Calculated properties

Task: estimate the HSE06 result for Au1 O1 Y3 (Pnma, no. 62) (temperature: 300) (remark: without scattering by electrons; metallic, and in good metals electrons carry most of the heat; the lattice part leaves out scattering by electrons, so may be too high).
Answer: largest principal value of the lattice thermal conductivity tensor at room temperature (HSE06, phonon BTE) 3.31 W m⁻¹ K⁻¹, direction-averaged LTC in the isotopically pure limit at room temperature (phonon BTE at the HSE06 level) 2.98 W m⁻¹ K⁻¹, lattice thermal conductivity κa at room temperature (Boltzmann transport, HSE06 hybrid functional) 3.31 W m⁻¹ K⁻¹, BTE-calculated LTC along the b axis at room temperature using HSE06 2.65 W m⁻¹ K⁻¹ and c-axis lattice thermal conductivity at room temperature from the Boltzmann transport equation with HSE06 2.98 W m⁻¹ K⁻¹

Q: What does HSE06 give for aluminum tetraoxycarbide (Cmc21, no. 36) (temperature: 300)?
A: The largest principal value of the lattice thermal conductivity tensor at room temperature (HSE06, phonon BTE) is 60.58 W m⁻¹ K⁻¹, the direction-averaged LTC in the isotopically pure limit at room temperature (phonon BTE at the HSE06 level) is 48.64 W m⁻¹ K⁻¹, the 4-phonon scattering normalised by total scattering for heat-transporting modes at room temperature (phonon Boltzmann equation, HSE06 hybrid DFT) is 3.0 %, the phonon mean free path at which the normalized cumulative κL reaches 0.5 (BTE with HSE06, T = 300 K) is 204.1 nm, the lattice thermal conductivity κa at room temperature (Boltzmann transport, HSE06 hybrid functional) is 60.58 W m⁻¹ K⁻¹ and the BTE-calculated LTC along the b axis at room temperature using HSE06 is 37.91 W m⁻¹ K⁻¹.

Q: What does HSE06 give for La6WO12 (R-3)?
A: The largest principal value of the lattice thermal conductivity tensor at room temperature (HSE06, phonon BTE) is 3.30 W m⁻¹ K⁻¹.

Task: estimate the HSE06 result for orthorhombic zinc tin nitride (Pna21, no. 33).
Answer: largest principal value of the lattice thermal conductivity tensor at room temperature (HSE06, phonon BTE) 47.66 W m⁻¹ K⁻¹

Q: What does HSE06 give for O4 Sb1 Tl1 (P21/c, no. 14) (temperature: 300)?
A: The largest principal value of the lattice thermal conductivity tensor at room temperature (HSE06, phonon BTE) is 10.08 W m⁻¹ K⁻¹, the direction-averaged LTC in the isotopically pure limit at room temperature (phonon BTE at the HSE06 level) is 8.00 W m⁻¹ K⁻¹, the 4-phonon scattering normalised by total scattering for heat-transporting modes at room temperature (phonon Boltzmann equation, HSE06 hybrid DFT) is 7.9 %, the phonon mean free path at which the normalized cumulative κL reaches 0.5 (BTE with HSE06, T = 300 K) is 18.2 nm, the lattice thermal conductivity κa at room temperature (Boltzmann transport, HSE06 hybrid functional) is 6.78 W m⁻¹ K⁻¹ and the BTE-calculated LTC along the b axis at room temperature using HSE06 is 7.33 W m⁻¹ K⁻¹.

Task: estimate the HSE06 result for Ru1 Si2 (Cmce, no. 64).
Answer: largest principal value of the lattice thermal conductivity tensor at room temperature (HSE06, phonon BTE) 23.77 W m⁻¹ K⁻¹

Q: What does HSE06 give for Mg8 N6 Zn1 (P63/mcm, no. 193)?
A: The largest principal value of the lattice thermal conductivity tensor at room temperature (HSE06, phonon BTE) is 9.59 W m⁻¹ K⁻¹.

Task: estimate the HSE06 result for CaFe2O4-type strontium indate.
Answer: largest principal value of the lattice thermal conductivity tensor at room temperature (HSE06, phonon BTE) 9.60 W m⁻¹ K⁻¹

Q: What does HSE06+D3 give for Hg1 S2 Zn1 (R3m, no. 160) (temperature: 300)?
A: The largest principal value of the lattice thermal conductivity tensor at room temperature (HSE06, phonon BTE) is 3.35 W m⁻¹ K⁻¹, the direction-averaged LTC in the isotopically pure limit at room temperature (phonon BTE at the HSE06 level) is 2.97 W m⁻¹ K⁻¹, the 4-phonon scattering normalised by total scattering for heat-transporting modes at room temperature (phonon Boltzmann equation, HSE06 hybrid DFT) is 27.9 %, the phonon mean free path at which the normalized cumulative κL reaches 0.5 (BTE with HSE06, T = 300 K) is 15.7 nm, the lattice thermal conductivity κa at room temperature (Boltzmann transport, HSE06 hybrid functional) is 3.35 W m⁻¹ K⁻¹ and the BTE-calculated LTC along the b axis at room temperature using HSE06 is 3.35 W m⁻¹ K⁻¹.

Q: What does HSE06 give for cubic barium tin oxide?
A: The largest principal value of the lattice thermal conductivity tensor at room temperature (HSE06, phonon BTE) is 7.95 W m⁻¹ K⁻¹.

Q: What does HSE06 give for Cu1 Te2 Tm1 (R-3m, no. 166)?
A: The largest principal value of the lattice thermal conductivity tensor at room temperature (HSE06, phonon BTE) is 2.74 W m⁻¹ K⁻¹.

Task: estimate the HSE06 result for lithium aluminum telluride (I-42d, no. 122) (temperature: 300).
Answer: largest principal value of the lattice thermal conductivity tensor at room temperature (HSE06, phonon BTE) 8.84 W m⁻¹ K⁻¹, direction-averaged LTC in the isotopically pure limit at room temperature (phonon BTE at the HSE06 level) 7.66 W m⁻¹ K⁻¹, 4-phonon scattering normalised by total scattering for heat-transporting modes at room temperature (phonon Boltzmann equation, HSE06 hybrid DFT) 14.5 %, phonon mean free path at which the normalized cumulative κL reaches 0.5 (BTE with HSE06, T = 300 K) 139.1 nm, lattice thermal conductivity κa at room temperature (Boltzmann transport, HSE06 hybrid functional) 6.65 W m⁻¹ K⁻¹ and BTE-calculated LTC along the b axis at room temperature using HSE06 6.65 W m⁻¹ K⁻¹

Task: estimate the HSE06 result for NiFe2O4 (P4122) (temperature: 300) (remark: without scattering by spins).
Answer: largest principal value of the lattice thermal conductivity tensor at room temperature (HSE06, phonon BTE) 26.32 W m⁻¹ K⁻¹, direction-averaged LTC in the isotopically pure limit at room temperature (phonon BTE at the HSE06 level) 25.37 W m⁻¹ K⁻¹, lattice thermal conductivity κa at room temperature (Boltzmann transport, HSE06 hybrid functional) 24.59 W m⁻¹ K⁻¹, BTE-calculated LTC along the b axis at room temperature using HSE06 24.59 W m⁻¹ K⁻¹ and c-axis lattice thermal conductivity at room temperature from the Boltzmann transport equation with HSE06 26.32 W m⁻¹ K⁻¹
Measurements on NiFe2O4 (Fd-3m) find a thermal conductivity of 12.3 W/(m K) (polycrystal, 93.3% dense, 300 K, laser flash diffusivity). Measurements on NiFe2O4 (inverse spinel, Fd-3m) find a thermal conductivity of 3.8 W/(m K) (298 K, approximate value).

Task: estimate the HSE06 result for In1 S3 Sc1 (Fddd, no. 70) (temperature: 300).
Answer: largest principal value of the lattice thermal conductivity tensor at room temperature (HSE06, phonon BTE) 1.48 W m⁻¹ K⁻¹, direction-averaged LTC in the isotopically pure limit at room temperature (phonon BTE at the HSE06 level) 1.25 W m⁻¹ K⁻¹, 4-phonon scattering normalised by total scattering for heat-transporting modes at room temperature (phonon Boltzmann equation, HSE06 hybrid DFT) 16.1 %, phonon mean free path at which the normalized cumulative κL reaches 0.5 (BTE with HSE06, T = 300 K) 14.8 nm, lattice thermal conductivity κa at room temperature (Boltzmann transport, HSE06 hybrid functional) 1.48 W m⁻¹ K⁻¹ and BTE-calculated LTC along the b axis at room temperature using HSE06 1.01 W m⁻¹ K⁻¹

Task: estimate the HSE06 result for GeV3O9 (P4212) (temperature: 300) (remark: without scattering by spins).
Answer: largest principal value of the lattice thermal conductivity tensor at room temperature (HSE06, phonon BTE) 3.50 W m⁻¹ K⁻¹, direction-averaged LTC in the isotopically pure limit at room temperature (phonon BTE at the HSE06 level) 3.31 W m⁻¹ K⁻¹, lattice thermal conductivity κa at room temperature (Boltzmann transport, HSE06 hybrid functional) 3.18 W m⁻¹ K⁻¹, BTE-calculated LTC along the b axis at room temperature using HSE06 3.18 W m⁻¹ K⁻¹ and c-axis lattice thermal conductivity at room temperature from the Boltzmann transport equation with HSE06 3.50 W m⁻¹ K⁻¹

Task: estimate the HSE06 result for yttrium sesquitelluride (Fddd, no. 70) (temperature: 300).
Answer: largest principal value of the lattice thermal conductivity tensor at room temperature (HSE06, phonon BTE) 2.64 W m⁻¹ K⁻¹, direction-averaged LTC in the isotopically pure limit at room temperature (phonon BTE at the HSE06 level) 2.52 W m⁻¹ K⁻¹, 4-phonon scattering normalised by total scattering for heat-transporting modes at room temperature (phonon Boltzmann equation, HSE06 hybrid DFT) 5.5 %, phonon mean free path at which the normalized cumulative κL reaches 0.5 (BTE with HSE06, T = 300 K) 64.5 nm, lattice thermal conductivity κa at room temperature (Boltzmann transport, HSE06 hybrid functional) 2.43 W m⁻¹ K⁻¹ and BTE-calculated LTC along the b axis at room temperature using HSE06 2.64 W m⁻¹ K⁻¹

Q: What does HSE06 give for AgZn3GaS5 (P1)?
A: The largest principal value of the lattice thermal conductivity tensor at room temperature (HSE06, phonon BTE) is 6.00 W m⁻¹ K⁻¹.

Q: What does HSE06 give for MgGa2SnN4 (Pc) (temperature: 300, grain: 20)?
A: The largest principal value of the lattice thermal conductivity tensor at room temperature (HSE06, phonon BTE) is 65.35 W m⁻¹ K⁻¹, the direction-averaged LTC in the isotopically pure limit at room temperature (phonon BTE at the HSE06 level) is 68.13 W m⁻¹ K⁻¹, the 4-phonon scattering normalised by total scattering for heat-transporting modes at room temperature (phonon Boltzmann equation, HSE06 hybrid DFT) is 2.4 %, the phonon mean free path at which the normalized cumulative κL reaches 0.5 (BTE with HSE06, T = 300 K) is 457.8 nm, the lattice thermal conductivity κa at room temperature (Boltzmann transport, HSE06 hybrid functional) is 64.25 W m⁻¹ K⁻¹ and the BTE-calculated LTC along the b axis at room temperature using HSE06 is 58.29 W m⁻¹ K⁻¹.

Q: What does HSE06 give for Ga4SnO8 (C2/m)?
A: The largest principal value of the lattice thermal conductivity tensor at room temperature (HSE06, phonon BTE) is 19.43 W m⁻¹ K⁻¹.

Q: What does HSE06 give for Be1 Mg1 Se2 (I-42d, no. 122)?
A: The largest principal value of the lattice thermal conductivity tensor at room temperature (HSE06, phonon BTE) is 20.04 W m⁻¹ K⁻¹ and the HSE06 gain in phonon thermal conductivity at room temperature on removing isotope scattering is 10.2 %.

Task: estimate the HSE06 result for Zn2TeS (Cm).
Answer: largest principal value of the lattice thermal conductivity tensor at room temperature (HSE06, phonon BTE) 11.51 W m⁻¹ K⁻¹

Task: estimate the HSE06 result for calcite-type scandium borate (temperature: 300).
Answer: largest principal value of the lattice thermal conductivity tensor at room temperature (HSE06, phonon BTE) 18.81 W m⁻¹ K⁻¹, direction-averaged LTC in the isotopically pure limit at room temperature (phonon BTE at the HSE06 level) 18.66 W m⁻¹ K⁻¹, 4-phonon scattering normalised by total scattering for heat-transporting modes at room temperature (phonon Boltzmann equation, HSE06 hybrid DFT) 4.7 %, phonon mean free path at which the normalized cumulative κL reaches 0.5 (BTE with HSE06, T = 300 K) 31.9 nm, lattice thermal conductivity κa at room temperature (Boltzmann transport, HSE06 hybrid functional) 18.81 W m⁻¹ K⁻¹ and BTE-calculated LTC along the b axis at room temperature using HSE06 18.81 W m⁻¹ K⁻¹
Experiment gives it a thermal conductivity of 23 W/(m K) (along c, 300 K, absolute steady-state longitudinal heat flow).

Q: What does HSE06 give for Ca1 Hg1 O2 (R-3m, no. 166)?
A: The largest principal value of the lattice thermal conductivity tensor at room temperature (HSE06, phonon BTE) is 18.49 W m⁻¹ K⁻¹.

Q: What does HSE06 give for actinium nitride (P63mc, no. 186)?
A: The largest principal value of the lattice thermal conductivity tensor at room temperature (HSE06, phonon BTE) is 40.79 W m⁻¹ K⁻¹.